Computed values

Calculations on a Hf-for-Sc substitution (Hf(Sc)) in ScIn2GaO6 in R3, no. 146 (sublattice concentration 1/4) with PBE yield a lattice constant a of 5.437 Å, a lattice constant c of 14.42 Å, a mean distance from the doped site to its 6 nearest neighbours of 2.115 Å and a change in volume per atom of 1.439 %. With PBEsol, we obtain for the InGa2PAs2(100) surface in I-4m2, no. 119 (8.1 Å thick layer) an electron affinity of 4.07 eV. Calculations on the Cr2C(10-10) surface in P-3m1, no. 164 (4.9 Å thick layer) with PBEsol (remark: doubtful) yield a surface energy of 3.21 J/m². Calculations on the (010) surface of Pb3Se2Te in P21/m (4.4 Å film) with HSE06 yield a calculated band gap of 1.94 eV. With MEAM (force field), we obtain for MnCo3 in Pmmm, no. 47 a shear modulus (Hill average) of 72.57 GPa, a Young's modulus (Hill average) of 192.8 GPa, a Poisson's ratio (Hill average) of 0.328, a longitudinal speed of sound in a polycrystal of 5.749 km/s, a transverse speed of sound in a polycrystal of 2.907 km/s and an elastic Debye temperature of 433.6 K. With PBE+D3(BJ), we obtain for a sheet of TaZrS4 in P2/m (1 layer) a formation energy of -1.27 eV per atom. With LDA, we obtain for the ScZr3Si4(100) surface in Imm2, no. 44 (9.5 Å thick layer) a density of states within about 0.2 eV of the Fermi level of 0.709 states/eV per atom. With PBE, we obtain for the (111) surface of L12 Fe3Pt in Pm-3m (6.5 Å film) a work function of 4.82 eV. With PBEsol, we obtain for Y substituting for Hf (site 2 of 2) in Hf3ZrO8 in Pmm2 (1 in 6) (remark: doubtful) a net spin moment of the cell of 0.292 μB and a largest spin moment on one atom of 0.024 μB. Calculations on a neutral Ba vacancy defect (Vac(Ba)) in beta-BaFe2S4 in I4/m, no. 87 (relative to the pure elements, supercell of 28 atoms) with SevenNet-l3i5 (machine-learned potential) yield a formation energy of 4.63 eV. Calculations on the (010) surface of FeNiB2 in P21/m (10.6 Å film) with PBEsol yield a work function of 5.35 eV. Calculations on Ge18SnSi in Cm, no. 8 with r2SCAN+D3(BJ) (remark: doubtful: it includes the strain energy of another functional's geometry) yield an energy of mixing from Ge9Si and Ge9Sn in the R3m structure of -0.817 meV/atom. With r2SCAN+rVV10, we obtain for CdCuF4 in I4/mcm, no. 140 a largest spin moment on one atom of 0.769 μB. With vdW-DF-cx, we obtain for a Se-for-P substitution (Se(P)) (next to 3 Mn and 6 Ni) in MnNiP in P-62m, no. 189 (11.1% Se doping) a density of states within about 0.4 eV of the Fermi level of 0.677 states/eV per atom, a spin polarisation near the Fermi level of -43.48 %, a net spin moment of the cell of 19.79 μB and a largest spin moment on one atom of 2.332 μB. With PBEsol, we obtain for the MoSi2-type Zr2Pd(100) surface in I4/mmm, no. 139 (5.0 Å thick layer) a calculated band gap of 0.00 eV. With PBEsol, we obtain for MgScPtSi in P63mc, no. 186 a lattice constant a of 4.305 Å, a lattice constant c of 8.615 Å, a density of 7.024 g/cm³, a mean distance to the nearest neighbour of 2.652 Å and a shortest distance between two atoms of 2.486 Å. With LDA, we obtain for a freestanding sheet of BN in P-6m2, no. 187 (1-layer) a calculated band gap of 4.64 eV. In the lab, BN (P-6m2) shows an optical gap of 5.83 eV (film, 1 layer, UV-vis absorption). Calculations on YIrCoSi2 in I-4m2, no. 119 with PBE yield a formation energy of -0.96 eV per atom. Calculations on the 2H-GaSb(10-10) surface (14.9 Å thick layer) with PBE+D3(BJ) yield an ionization potential of 4.30 eV. In the lab, GaSb (F-43m) shows an ionisation energy of 4.91 eV. Calculations on the (100) surface of TiSi in Cmmm (14.5 Å film) with BLYP yield a calculated band gap of 0.00 eV. In experiments on bulk TiSi (Pnma), the band gap is 0 eV (metallic, no gap). With PW91, we obtain for the ScCuS2(11-20) surface in P3m1, no. 156 (5.6 Å thick layer) a calculated smallest direct gap of 1.108 eV. Experimentally, bulk ScCuS2 (P3m1) has a smallest direct gap of 2.3 eV (optical absorption). With r2SCAN, we obtain for the ScNb2VB4(010) surface in Amm2, no. 38 (8.3 Å thick layer) a work function of 3.82 eV. Calculations on the (11-20) surface of MgCd2O3 in P3m1 (3.4 Å film) with HSE06@PBE yield an electron affinity of 3.70 eV. With r2SCAN, we obtain for Cd2Hg3Se2Te3 in Cm a lattice constant a of 15.04 Å, a lattice constant b of 4.531 Å and a lattice constant c of 11.09 Å. Calculations on a neutral Co vacancy in Fe2CoNiB2 in Fmm2 (36-atom cell, from the pure elements) with PBEsol yield a formation energy of 1.69 eV. Calculations on Hf4Ti3IrSi8 in Pm, no. 6 with r2SCAN yield a lattice constant a of 6.562 Å, a lattice constant b of 3.757 Å and a lattice constant c of 10.17 Å. With SevenNet-0 (machine-learned potential), we obtain for tetragonal HfO2 a volume of 11.3 Å³ per atom. As measured, HfO2 (P21/c) has a volume of 11.53 Å³/atom (diffraction). Calculations on Se substituting for S (site 1 of 5) in Mo4S5Te3 in P3m1 (1 in 20) with r2SCAN+D3(BJ) yield a lattice constant a of 3.300 Å, a lattice constant c of 26.15 Å, a mean distance from the doped site to its 3 nearest neighbours of 2.547 Å and a change in volume per atom of 0.458 %. Calculations on the InGaZnO4(11-20) surface in R3m, no. 160 (6.6 Å thick layer) with PBEsol yield an electron affinity of 4.69 eV. With PBEsol, we obtain for a slab model of the (001) surface of Zr2Ag (film thickness ~12 Å) a lattice constant a of 3.217 Å, a mean distance to the nearest neighbour of 2.961 Å and a height between the outermost atoms of 9.679 Å. With r2SCAN+SOC, we obtain for the (111) surface of Ag in Fm-3m (11.7 Å film) a surface energy of 0.91 J/m². When Ag (Fm-3m) is measured, the mean surface energy is 1.14 J/m². Calculations on a Se-for-N substitution (Se(N)) (site 1 of 2) in Hf3CN2 in P6322, no. 182 (25% Se doping) with r2SCAN yield a density of states within about 0.4 eV of the Fermi level of 0.213 states/eV per atom.